Simulation summary

At the MS2 level, AgCuS (copper silver sulfide) in Cmcm, No. 63 (under uniaxial strain of -1.2% in the [100] direction) shows a computed E_gap of 0.24 eV. Measurements on unstrained AgCuS (room-temperature orthorhombic (beta), Cmc21) find a band gap of 0.9 eV (optical diffuse reflectance).

According to rSCAN, double perovskite Cs2KAgF6 has a computed E_gap of 0.00 eV.

At the HSEsol level, ZnSiP2 in I-42d (on the lattice of ZnGeP2) shows a computed E_gap of 2.18 eV. Experiment gives unstrained ZnSiP2 (chalcopyrite, I-42d) a band gap of 2.17 eV.

At the HSE06@PBE level, ordered Hf0.75Zr0.25O2 in P-4m2, No. 115 ((100)-plane biaxial strain: +2%) shows a computed E_gap of 6.38 eV.

According to HSE06@PBE, a sheet of CdI2 has a computed E_gap of 3.37 eV.

At the HSE06@PBE level, CsPbI2Br in Pmmm, No. 47 (initial structure: P21/m) shows a computed E_gap of 2.81 eV.

At the r²SCAN+rVV10 level, As2Te3 (arsenic(III) telluride) in C2/m, No. 12 (under uniaxial strain of +1.6% in the [100] direction) shows a computed E_gap of 0.61 eV. In the lab, unstrained As2Te3 (monoclinic, C2/m) shows a band gap of 1.0 eV (0 K).

At the optB86b-vdW level, ordered CdS0.25Se0.25Te0.5 in Pm, No. 6 (remark: doubtful: the gap is so narrow that the bands may be crossed or inverted) shows a computed E_gap of 0.09 eV.